compound & symmetry & system & theory & remark & volume [Å³ per atom] & experimental value \\
\hline
hexagonal WS2 & P6_3/mmc, #194 & -1.2% (0001) biaxial strain & DFT (LDA) & - & 17 & unstrained WS2 (P63/mmc): volume = 17.68 Å³/atom (diffraction) \\
trigonal MgCd2GeO4 & P3m1, #156 & - & MACE-MPA-0 (machine-learned potential) & - & 15 & - \\
willemite-II Si3N4 & - & - & CHGNet 0.3.0 (machine-learned potential) & - & 10 & Si3N4 (P63/m): volume = 10.39 Å³/atom (200 K, diffraction) \\
monoclinic Mn2STe & Pm, #6 & +0.75% uniaxial deformation along [100] & PET-OMat-S (machine-learned potential) & doubtful: it relaxed to a cell whose proportions differ from the given one's by over 8% & 26 & - \\
rhombohedral YGaN2 & R-3m, #166 & - & PET-OMAD-S+D3(BJ) (machine-learned potential) & - & 12 & - \\
rhombohedral perovskite KNbO3 & - & - & PW91 & - & 13 & KNbO3 (P4mm): volume = 12.98 Å³/atom (diffraction) \\
PtCd3Se3Te & P4/mmm & - & PET-OMat-S (machine-learned potential) & - & 23 & - \\
hexagonal TiHfSi & P6_3/mmc, #194 & - & DFT-PBEsol & - & 16 & - \\
hexagonal Sc2AgGeN4 & P-6m2, #187 & - & DFT-PBE & - & 13 & - \\
Ta2WMoSe8 & P3m1 & -1.5% biaxial strain in the (0001) plane & PBE+D3(BJ) & - & 20 & - \\
cubic perovskite CsCdF3 & - & - & PBE+SOC & - & 18 & - \\
Li2SrNb2O7 & I4/mmm & - & SevenNet-l3i5 (machine-learned potential) & - & 12 & volume = 11.76 Å³/atom (diffraction) \\